Calculated properties

Sr4SbTe3 in Pm-3m by OFR2 → D(E) averaged from about 0.4 eV below to about 0.4 eV above EF 0.524 states/eV per atom
Cu₂HfSSe₂ in P1̄, V_{S}× center, 24-atom cell, from the pure elements by vdW-DF3-opt1 (remark: doubtful: it includes the strain energy of another functional's geometry) → formation energy 4.12 eV
Cs₃Bi₂Br₉ in P3̄m1 by r²SCAN → computed widest gap in the density of states around EF 2.873 eV, computed HOMO-LUMO gap 2.873 eV [expt.: optical gap = 2.46 eV (layered vacancy-ordered perovskite, powder, UV-vis reflectance)]
(010) InGa₃PSb₃ surface in P1, 10.7 Å film by r²SCAN → ionisation energy 4.84 eV